DFT results

[HSE06@PBE] vacancy-ordered double perovskite Cs2SnCl6 (space group Fm-3m): calculated band gap = 4.0 eV; vs observed: optical gap = 4.53 eV (powder, diffuse reflectance)
[DFT (PBEsol)] V4C3Si (space group P63/mmc), on the lattice of Nb4C3Si (remark: without LO-TO splitting): highest Γ-point phonon frequency = 572 1/cm